CHGNet 0.3.0 (machine-learned potential) gives Sc$_{2}$FeAlO$_{6}$ (P4/mmm, tetragonal) (at a pressure of 12 GPa) a cell volume per atom of 9.9 Å³/atom.
DFT (r2SCAN) gives ordered In$_{0.5}$Al$_{0.5}$P$_{0.5}$Sb$_{0.5}$ (R3m, rhombohedral) (biaxial ε$_{∥}$ = +2%, (0001) plane) a cell volume per atom of 28.3 Å³/atom.
DFT (PBE) predicts that BaTiTe2H2 (Pmm2) has a cell volume per atom of 20.3 Å³/atom.
DFT (PBEsol) gives BaPd2As2 (P4/mmm) a cell volume per atom of 21.1 Å³/atom.
PET-OMAD-S (machine-learned potential) predicts that ordered MgS$_{0.5}$Se$_{0.5}$ (P$\bar{4}$m2, tetragonal) has a cell volume per atom of 24.3 Å³/atom.
DFT (PBE) gives MnSiCO (Cm, monoclinic) (biaxial ε$_{∥}$ = -1.5%, (001) plane) a cell volume per atom of 11.0 Å³/atom.
DFT (PBEsol) gives cubic SrSnO$_{3}$ a cell volume per atom of 13.4 Å³/atom. When SrSnO3 (Pnma) is measured, the volume is 13.07 Å³/atom (diffraction).
MACE-MPA-0 (machine-learned potential) gives Ag6TeSe5 (P3m1) (-1.5% biaxial strain in the (0001) plane) a cell volume per atom of 26.6 Å³/atom.